Cd2ZnS3 (P3m1), In substituting for Cd (site 1 of 2), 1 in 8; PET-OMat-S (machine-learned potential); substitutional energy: 0.63 eV
Cd₆Te₂S₃Se (Cm); PBEsol; heat of formation: -0.51 eV atom⁻¹
In2PSb (Cm); PET-MAD-S 1.6 (machine-learned potential); bulk elastic modulus: 53 GPa
BaCa2F6 (Immm), (010) surface, 5.8 Å film; PBE+D3; calculated minimum vertical band gap: 5.085 eV
ScSbSeTe2 (R3m); PET-OMAD-S+D3(BJ) (machine-learned potential); elastic stiffness coefficient c44: 42.63 GPa; νH: 0.240
GeSb₂Se₄, neutral missing Se atom (site 3 of 4) in a sheet, 28-atom cell; rev-vdW-DF2 (remark: doubtful); E_vac − EF: 4.90 eV
PtTe2 (P-3m1); HSE06; calculated band-gap energy: 0.00 eV; vs experiment: PtTe2 (layered 1T, P-3m1): band gap = 0.5 eV (monolayer, scanning tunneling spectroscopy)
TaMoCo₂(110) (Pmmm), 4.3 Å film; r2SCAN (remark: doubtful: it includes the strain energy of another functional's geometry); surface formation energy: 2.59 J/m2
wurtzite InAs (P6₃mc), O incorporated on the As sublattice, under -2% of biaxial strain in the (0001) plane, 1 in 18; LDA (remark: doubtful); cell spin magnetic moment: 0.215 Bohr magnetons; largest local magnetic moment (spin contribution): 0.035 Bohr magnetons
MgRuO₃ (R3c); PBE; cell volume per atom: 10.6 Å³/atom
ordered Mg₀.₅Zn₀.₅O(112̄0) (P3m1), 9.8 Å film; PBEsol; valence band maximum below the vacuum level: 5.76 eV
ZnCd₃TeSe₃ (R3m); PBEsol; average electron effective mass: 0.06 m_e
YScAlN₃ (P3m1), C incorporated on the N sublattice (next to 3 Al and 3 Sc), 1 in 12; PBEsol; cell spin magnetic moment: 0.958 Bohr magnetons; largest local magnetic moment (spin contribution): 0.255 Bohr magnetons
NaAgCo₂O₄ (C2/m); HSE06; calculated band-gap energy: 3.31 eV
InAl2P2As (P3m1); PBEsol; lattice constant a: 4.015 angstrom; unit cell dimension c: 9.829 angstrom
SnF₂(001) (P4₁2₁2), 8.5 Å film; HSE06@PBE; calculated minimum vertical band gap: 5.399 eV